First-principles data

| formula | symmetry | case | method | remark | result | measured |
|---|---|---|---|---|---|---|
| trigonal InN2Sc | P3m1, trigonal | - | PBE0 | - | theoretical smallest direct gap 3.127 eV | - |
| trigonal MoS2Te2W | P3m1, trigonal | - | PBE0@PBE | - | theoretical smallest direct gap 2.585 eV | - |
| SSeW | - | atomically thin sheet, both in-plane lattice constants changed by +1.6% | GFN1-xTB (tight binding) | - | theoretical smallest direct gap 1.850 eV | - |
| Rb6GaAlO6 | Cm | - | DFT-LDA | - | theoretical smallest direct gap 2.225 eV | - |
| rhombohedral Pb2ZrTiO6 (lead zirconate titanate 50/50) | R3m, rhombohedral | - | GGA-PBEsol | - | theoretical smallest direct gap 2.740 eV | - |
| tetragonal Br8CdHg3 | P-42m, tetragonal | ε_biax = +2% in the (001) plane, all other strains zero | DFT-LDA | - | theoretical smallest direct gap 1.296 eV | - |
| trigonal Mg4Se3Te | P3m1, trigonal | +1.6% [1-100] uniaxial strain, lateral dimensions fixed | HSE06@PBE | - | theoretical smallest direct gap 2.404 eV | - |
| demicheleite-(Cl) (bismuth thiochloride) | - | at 6 gigapascals | DFT-LDA | - | theoretical smallest direct gap 1.699 eV | BiSCl (Pnma) at ambient pressure: band gap = 1.9 eV (powder) |
| rhombohedral GeRu4Si3 | R3, rhombohedral | +2.4% [0001] uniaxial strain, lateral dimensions fixed | HSE06@PBE | doubtful: the step to a band edge, which was taken from another method's bands, may not hold here | theoretical smallest direct gap 0.353 eV | - |
| rhombohedral LiNaO6Ta2 | R3, rhombohedral | biaxial ε∥ = -1%, (10-10) plane | GGA-PBE | - | theoretical smallest direct gap 3.373 eV | - |
| trigonal O8Si3Sn | P3, trigonal | - | TPSS | - | theoretical smallest direct gap 3.727 eV | - |
| monoclinic Al2As3Ga2Sb | Cm, monoclinic | biaxial ε∥ = +1.5%, (010) plane | WC | - | theoretical smallest direct gap 0.198 eV | - |
| orthorhombic O6Si2Zr | C222, orthorhombic | - | PBEsol+U | - | theoretical smallest direct gap 5.382 eV | - |
| SrYbMg4Bi4 | C2/m | - | GGA-PBEsol | 4f levels left out | theoretical smallest direct gap 0.438 eV | - |
| cubic aluminium antimonide | - | biaxial ε∥ = -0.8%, (001) plane | GW (G0W0@PBE) | - | theoretical smallest direct gap 2.397 eV | unstrained AlSb (zincblende, F-43m): smallest direct gap = 2.3 eV (295 K, critical point E0, electroreflectance) |
| K6NbVSe8 | R3 | - | GGA-PBE | - | theoretical smallest direct gap 1.288 eV | - |
| Cd2ZnTe3 | Cmc21 | - | PBE0@PBE | - | theoretical smallest direct gap 2.322 eV | - |
| trigonal Se4SnZr | P-3m1, trigonal | biaxial ε∥ = +2.4%, (0001) plane | HSE06@PBE | - | theoretical smallest direct gap 1.514 eV | - |
| InGaAl2S6 | Cm | - | HSE06@PBE | - | theoretical smallest direct gap 2.345 eV | - |
| tetragonal AlAs4GaIn2 | P-42m, tetragonal | - | GGA-PBE | doubtful: the gap is so narrow that the bands may be crossed or inverted | theoretical smallest direct gap 0.058 eV | - |
| tetragonal HfO6SnSr2 | I4/m, tetragonal | uniaxial [110] strain of +1% | r²SCAN | - | theoretical smallest direct gap 4.914 eV | - |
| tetragonal AsBeLi | P4/nmm, tetragonal | uniaxial [100] strain of -2% | PBE0@PBE | - | theoretical smallest direct gap 2.494 eV | - |
| tetragonal O9SnSr3Ti2 | P4/mmm, tetragonal | -2.4% [001] uniaxial strain, lateral dimensions fixed | GGA-PBEsol | - | theoretical smallest direct gap 2.258 eV | - |
| Ruddlesden-Popper dibarium stannate | - | biaxial ε∥ = -1.5%, (110) plane | BLYP | - | theoretical smallest direct gap 2.293 eV | - |
| LiHV2O6 | R3 | - | HSE03 | - | theoretical smallest direct gap 3.514 eV | - |
| monoclinic AlBrCuI3 | Cm, monoclinic | at 1 gigapascals | GLLB-SC | - | theoretical smallest direct gap 2.070 eV | - |
| MoS4W | - | atomically thin sheet, uniaxial strain εyy = +4.5%, y in-plane and ⊥ shortest lattice vector | RPBE | - | theoretical smallest direct gap 1.460 eV | - |
| trigonal Al2GaN3 | P-3m1, trigonal | - | GGA-PBEsol | - | theoretical smallest direct gap 2.660 eV | Al2GaN3 (alloy, P63mc): band gap = 4.87 eV (film, optical transmittance and reflectance) |
| rhombohedral Sb2Se2Te | R-3m, rhombohedral | biaxial ε∥ = +2%, (0001) plane | HSE | - | theoretical smallest direct gap 0.368 eV | - |
| rhombohedral MgSe7Zn6 | R3m, rhombohedral | biaxial ε∥ = +0.8%, (0001) plane | PBE+D3(BJ) | - | theoretical smallest direct gap 1.361 eV | - |
| rhombohedral KNbO3 (potassium metaniobate) | R-3, rhombohedral | - | GGA-PBE | - | theoretical smallest direct gap 4.058 eV | - |
| rutile iron difluoride | - | uniaxial [100] strain of -1% | r2SCAN0 | - | theoretical smallest direct gap 4.867 eV; largest single-site spin moment (m_max) 3.760 μB | unstrained FeF2 (rutile, P42/mnm): ordered moment = 3.93 μB (single crystal, for Fe, high-energy nonresonant magnetic x-ray diffraction) |